Computed values

Compound; Symmetry; System; Theory; Cell volume per atom [A^3/atom]; experimental value
monoclinic ordered PdGe0.5Si0.5; P21/m; -; PET-OMat-S (machine-learned potential); 15.9; -
δ′-NbN; -; -; MACE-MPA-0 (machine-learned potential); 10.9; volume = 10.55 Å³/atom (diffraction)
AgInBi; Imm2; -; PET-OMat-S (machine-learned potential); 25.7; -
cubic KTaO3; -; uniaxial [111] strain of -1.5%; GGA-PBE; 13.0; unstrained KTaO3 (Pm-3m): volume = 12.69 Å³/atom (298 K, diffraction)
diamond-cubic Ge; Fd-3m; -; LDA; 21.9; volume = 22.63 Å³/atom (298 K, diffraction)
orthorhombic HfIr3Rh3As4; Amm2; -; GGA-PBE; 15.9; -
orthorhombic Zr2O3S; Pmm2; (001) in-plane biaxial strain of -2%; PET-OMat-S (machine-learned potential); 16.7; -
2H-CuGaO2; P63/mmc; -; PET-MAD-S 1.6 (machine-learned potential); 10.9; CuGaO2 (R-3m): volume = 11.32 Å³/atom (diffraction)
tetragonal Fe6PtNi; P4/mmm; -; GGA-PBEsol; 11.8; -
tetragonal WCrO6; P4212; -; GGA-PBEsol; 13.1; -
trigonal Al3NAs2; P3m1; -; r²SCAN; 18.3; -
cubic ordered InSb0.75P0.25; P-43m; -; AM05; 32.9; -
rhombohedral AlGaMgO4; R3m; -; vdW-DF-C09; 10.5; -
Co2PtNiSi4; Pm; -; GGA-PBE; 12.8; -
ZrWMo; Imma; -; EAM (force field); 18.4; -
tetragonal NaCuO; I4/mmm; -; GGA-PBEsol; 14.9; volume = 15.27 Å³/atom (diffraction)